Simulation summary

Task: estimate the r2SCAN result for CaInAuAl (No. 36).
Answer: volume 21.7 Å^3/atom

Q: What does PET-OMAD-S (machine-learned potential) give for ScAl$_3$Ir$_4$ (No. 229)?
A: The volume is 14.0 Å^3/atom.

Q: What does LDA give for YAsO$_3$ (No. 160)?
A: The volume is 16.5 Å^3/atom.

Task: estimate the EAM (force field) result for Mg2Pd2Al (Immm) (+1.5% uniaxial strain along [001]) (remark: doubtful: it relaxed to a cell whose proportions differ from the given one's by over 8%).
Answer: volume 19.3 Å^3/atom

Q: What does MACE-MPA-0 (machine-learned potential) give for PbHgS2 (Pmn21) (at 1 GPa)?
A: The volume is 28.8 Å^3/atom.

Q: What does CHGNet 0.3.0 (machine-learned potential) give for iron monoboride (No. 187)?
A: The volume is 8.3 Å^3/atom.
Experiment gives FeB (Pnma) a volume of 8.23 Å³/atom (300 K, diffraction).

Q: What does r2SCAN give for Cs$_2$Hg$_3$Sn$_2$S$_8$ (No. 2)?
A: The volume is 30.5 Å^3/atom.

Q: What does PET-OMat-S (machine-learned potential) give for CdHgTe$_2$ (No. 26)?
A: The volume is 36.7 Å^3/atom.

Q: What does PBEsol give for Li$_3$Sn (No. 225) (P = 3 GPa)?
A: The volume is 15.8 Å^3/atom.

Q: What does HSE06 give for Ca$_2$In$_3$GaTe$_8$ (No. 6) ((010) biaxial strain, ε = +3.6%)?
A: The volume is 35.8 Å^3/atom.

Q: What does PBEsol give for Pd$_2$AgZn (No. 225) (P = 4 GPa)?
A: The volume is 14.4 Å^3/atom.

Task: estimate the GAM result for Ta2O5 (Pmmn) (-1.5% uniaxial strain along [010]).
Answer: volume 14.2 Å^3/atom
Experimentally, unstrained Ta2O5 (Pmmm) has a volume of 12.73 Å³/atom (diffraction).

Task: estimate the PET-MAD-S 1.6+D3(BJ) (machine-learned potential) result for Rb$_2$HfCl$_4$Br$_2$ (No. 139).
Answer: volume 29.9 Å^3/atom

Task: estimate the LDA result for Zn$_2$GeSiAs$_4$ (No. 82).
Answer: volume 21.3 Å^3/atom

Task: estimate the optB86b-vdW result for YMo$_2$B$_6$ (No. 191).
Answer: volume 9.6 Å^3/atom

Q: What does r2SCAN give for AlInGaAsP$_2$ (No. 20)?
A: The volume is 22.8 Å^3/atom.

Q: What does HSE06 give for Zr6AlGa2N3 (C2/m)?
A: The volume is 16.1 Å^3/atom.

Q: What does PET-MAD-S 1.6 (machine-learned potential) give for Ba$_2$SrMgAg$_2$ (No. 139)?
A: The volume is 34.5 Å^3/atom.

Q: What does r2SCAN+rVV10 give for NaRbTe (No. 216)?
A: The volume is 42.3 Å^3/atom.

Q: What does MACE-MPA-0 (machine-learned potential) give for CaMg$_2$N$_2$O$_8$ (No. 147)?
A: The volume is 12.4 Å^3/atom.

Q: What does r2SCAN give for Li$_3$LaBi$_2$ (No. 164)?
A: The volume is 24.6 Å^3/atom.
Experiment gives it a volume of 24.06 Å³/atom (200 K, diffraction).

Q: What does rVV10 give for InGaSe2Te (Cm) (-0.75% biaxial strain in the (001) plane)?
A: The volume is 28.9 Å^3/atom.

Q: What does HSE12s give for Cd$_3$BiI$_3$ (No. 6)?
A: The volume is 44.2 Å^3/atom.

Task: estimate the r2SCAN result for Na$_2$LiO$_9$ (No. 44).
Answer: volume 11.5 Å^3/atom